Computed values

Task: estimate the HSE06 result for orthorhombic BaVS3.
Answer: magnetization M 0.20 Bohr magnetons per atom

Q: What does WC give for neptunium silicide (NpSi3) (P4/mmm) (under biaxial strain of +2.4% in the (001) plane)?
A: The magnetization M is 0.00 Bohr magnetons per atom.

Task: estimate the LDA result for CrCu2ZnN (P4/mmm).
Answer: magnetization M 0.18 Bohr magnetons per atom

Task: estimate the MS-PBEl result for CrMn2Fe (Fm-3m) (remark: doubtful).
Answer: magnetization M 1.02 Bohr magnetons per atom

Task: estimate the PBEsol result for intermetallic PdRu6Sn4 (P3m1).
Answer: magnetization M 0.12 Bohr magnetons per atom

Q: What does HSE03 give for intermetallic Cr2NiAg (P4/mmm)?
A: The magnetization M is 0.00 Bohr magnetons per atom.

Q: What does r2SCAN give for intermetallic NbMoGa6 (P4/mmm)?
A: The magnetization M is 0.10 Bohr magnetons per atom.

Q: What does rMS-RPBEl give for intermetallic MnFe4Pt3Ni4 (Pmmm)?
A: The magnetization M is 1.69 Bohr magnetons per atom.

Q: What does r²SCAN-L give for Fe2Ga2O5 (P-3m1) (spins ferromagnetic)?
A: The magnetization M is 0.91 Bohr magnetons per atom.

Task: estimate the PBEsol result for barium chromium selenide (BaCrSe3) (Pm-3m) (remark: not the ground state).
Answer: magnetization M 0.52 Bohr magnetons per atom

Q: What does rVV10 give for O (P41212) (at p = 2 GPa)?
A: The magnetization M is 1.00 Bohr magnetons per atom.

Task: estimate the TASK result for intermetallic Mn5Sn6 (Immm) (remark: not the ground state).
Answer: magnetization M 1.72 Bohr magnetons per atom

Q: What does HISS give for UGeSe (I4/mmm) (uniaxial strain ε = +1.5% along [001])?
A: The magnetization M is 0.81 Bohr magnetons per atom.

Task: estimate the LDA result for tetrataenite (NiFe) (+2.25% shear deformation between [001] and [100]).
Answer: magnetization M 1.51 Bohr magnetons per atom
In experiments on unstrained Fe0.5Ni0.5 (alloy, Fm-3m), the saturation moment per atom is 1.65 μB (magnetisation).

Q: What does GAM give for CrMnPt6 (P4/mmm)?
A: The magnetization M is 0.91 Bohr magnetons per atom.

Q: What does B1WC give for NiSeO3 (Pnma) (-4.5% biaxial strain in the (001) plane) (remark: not the ground state)?
A: The magnetization M is 0.40 Bohr magnetons per atom.

Task: estimate the PBEsol result for L12 FePt3 (Pm-3m) (+1.6% uniaxial strain along [111], other dimensions held) (remark: not the ground state).
Answer: magnetization M 1.07 Bohr magnetons per atom
Experimentally, unstrained FePt3 (disordered, Fm-3m) has a saturation moment per atom of 1 μB (disordered by plastic deformation, 24.9 at.% Fe).

Q: What does BEEF-vdW give for zirconium titanium vanadium sulfide (Zr2TiVS8) (P-3m1) (at p = 4 GPa)?
A: The magnetization M is 0.09 Bohr magnetons per atom.

Task: estimate the WC result for Ba3FeSb2O6 (P-3m1).
Answer: magnetization M 0.34 Bohr magnetons per atom

Task: estimate the r2SCAN result for hexagonal Gd2O3 (P-3m1) (+0.8% biaxial strain in the (11-20) plane).
Answer: magnetization M 2.80 Bohr magnetons per atom

Task: estimate the HSE06 result for lithium iron oxide (LiFeO2) (I41/amd) (↑↓↑↓ spin order).
Answer: magnetization M 0.00 Bohr magnetons per atom

Q: What does HISS give for OsS2Br12 (C2/m)?
A: The magnetization M is 0.13 Bohr magnetons per atom.

Q: What does r2SCAN give for tantalum vanadium chromium nitride (Ta3VCrN5) (R3m)?
A: The magnetization M is 0.43 Bohr magnetons per atom.

Q: What does TM give for hafnium iron silicide (Hf2FeSi) (Cmcm)?
A: The magnetization M is 0.13 Bohr magnetons per atom.

Q: What does MS-B86bl give for TiV2NbO8 (P2/m) (at 2.5 GPa)?
A: The magnetization M is 0.25 Bohr magnetons per atom.

Q: What does rVV10 give for magnesium nickel chloride (MgNi2Cl6) (C2/m)?
A: The magnetization M is 0.44 Bohr magnetons per atom.

Q: What does r2SCAN give for Ti5Au7 (C2/m)?
A: The magnetization M is 0.41 Bohr magnetons per atom.

Q: What does N12 give for WV2S2Se4 (P3m1)?
A: The magnetization M is 0.14 Bohr magnetons per atom.

Task: estimate the PBEsol result for intermetallic Co4AgFe (Pmm2).
Answer: magnetization M 1.52 Bohr magnetons per atom

Task: estimate the HSE06 result for vanadium tin platinum selenide (VSn2PtSe8) (P3m1) (uniaxial strain ε = -1.6% along [0001]).
Answer: magnetization M 0.09 Bohr magnetons per atom

Q: What does LDA give for intermetallic TiNiCo2 (P4/mmm)?
A: The magnetization M is 0.40 Bohr magnetons per atom.

Q: What does OFR2 give for intermetallic Co5Ir (P4/mmm)?
A: The magnetization M is 1.37 Bohr magnetons per atom.